Calculated properties

TM gives CrTiNa2Se4 [P2/m] a volume of 20.6 Å³ per atom. OFR2 gives TiNbZn2 [P4/mmm] (+1% uniaxial strain along [100]) a volume of 15.2 Å³ per atom. r²SCAN+SOC gives InZr3B [Pm-3m] a volume of 20.2 Å³ per atom. mBEEF predicts that Cu10NiCo [C2/m] has a volume of 11.2 Å³ per atom. DFT-r2SCAN gives InNi2Nb [P4/mmm] a volume of 15.1 Å³ per atom. DFT-r2SCAN predicts that NiRhCu8 [P2/m] has a volume of 11.6 Å³ per atom. In experiments on unstrained SnAg3 (Pmmn), the volume is 18.49 Å³/atom (diffraction). PET-MAD-S 1.6 (machine-learned potential) predicts that ε-SnAg3 ([010] axis strained uniaxially by -1.5%) has a volume of 18.8 Å³ per atom. DFT-HSE06 predicts that Sr2La2S3OCl2 [Pm] has a volume of 37.1 Å³ per atom. DFT-HSE06 gives HgCd3Te4 [Amm2] a volume of 37.3 Å³ per atom. DFT-HSE06 gives TiNi2Pb [Fm-3m] a volume of 14.5 Å³ per atom. DFT (LDA) gives AlGa3PAs3 [Pmm2] a volume of 21.7 Å³ per atom. PET-OMat-S (machine-learned potential) predicts that Hf5Co [P4/mmm] has a volume of 20.0 Å³ per atom. OFR2 predicts that BiFePbSrO6 [F-43m] (remark: not the ground state) has a volume of 13.5 Å³ per atom. WC predicts that ScLaNa2SeS3 [Pm] ((010)-plane biaxial strain: -1%) has a volume of 22.9 Å³ per atom. DFT-PBEsol gives SrCdZn2Si2 [P-3m1] a volume of 19.8 Å³ per atom. MACE-MPA-0 (machine-learned potential) predicts that double perovskite Sr2AlTaO6 [Fm-3m] (at 2 GPa) has a volume of 12.0 Å³ per atom. As measured, unstrained SiC (R3m) has a volume of 10.33 Å³/atom (diffraction). PET-OMAD-S (machine-learned potential) predicts that silicon carbide (SiC) [I212121] ((001)-plane biaxial strain: -0.5%) has a volume of 10.8 Å³ per atom. PET-MAD-S 1.6 (machine-learned potential) predicts that Pb2CdS3 [Immm] (+1.5% biaxial strain in the (001) plane) has a volume of 25.0 Å³ per atom. HSE06+D3(BJ) gives P2SSe2 [C2/m] a volume of 20.1 Å³ per atom. SevenNet-0 (machine-learned potential) predicts that Cs3SeO4F [P-43m] has a volume of 25.6 Å³ per atom. r²SCAN+rVV10 predicts that Co3ZnN [Pm-3m] has a volume of 10.2 Å³ per atom. DFT-r2SCAN gives CuRu4Nb3 [I4/mmm] ((001)-plane biaxial strain: -3.6%) a volume of 14.6 Å³ per atom. DFT-PBEsol gives vanadium aluminum carbide MAX phase a volume of 11.7 Å³ per atom. DFT-PBEsol gives RhFe2 [Fd-3m] a volume of 11.7 Å³ per atom.